Simulation summary

orthorhombic Na2HgTe2 (sodium mercury telluride) (space group #72), (101) surface plane; band alignment in G0W0 (on r²SCAN's bands); G0W0 ionization potential: 5.61 eV; one-shot GW electron affinity at the most stable facet: 4.04 eV
BaSnO3 (space group R-3); DFT-r2SCAN; shear elastic modulus: 40 GPa; elastic modulus (E): 106 GPa; vs lab value: BaSnO3 (Pm-3m): shear modulus = 99.9 GPa (polycrystal, 95% dense, ultrasonic pulse-echo), Young's modulus = 244 GPa (powder, ultrasonic pulse-echo)
tetragonal Ti3SnO8 (titanium tin oxide) (space group #113), (110) surface plane; DFT-r2SCAN; ionization potential (IP): 7.78 eV
orthorhombic CaNaBN2 (space group #62); DFT-HSE06; calculated energy gap: 3.00 eV
CdIn2S4 (space group Fd-3m), (100) surface; DFT-r2SCAN; E_surf: 0.55 J m-2
orthorhombic YIrZn2 intermetallic (space group #63), (010) surface plane; RPBE; ΔE_N (RPBE): -0.31 eV
tetragonal Al2GeTe (space group #122), Cd_{Al}; the study of a defect (r²SCAN+rVV10, against HSE06's band edges, with one trapped carrier's self-interaction removed); E_form (mid-gap Fermi level, growth conditions favoring the defect): 0.67 eV
D019 CdMg3; DFT-r2SCAN; crystal density: 3.60 g cm⁻³; formation energy with respect to competing phases: -8 meV per atom; energy of cohesion: 1.63 eV/atom; electronic DOS g(EF): 0.28 per eV per atom
Sr5Al10Si14O48 (space group P1), (001) surface; DFT-r2SCAN; E_surf: 1.32 J m-2
NbIrZn (space group P-62m); DFT-r2SCAN; cell volume per atom: 15.2 A^3/atom
triclinic Sr14Nb6O29 (strontium niobium oxide) (space group #1); DFT-HSE06; calculated energy gap: 5.07 eV
trigonal yttrium oxyselenide (Y2O2Se) (space group #164); DFT-HSE06; cell volume per atom: 17.2 A^3/atom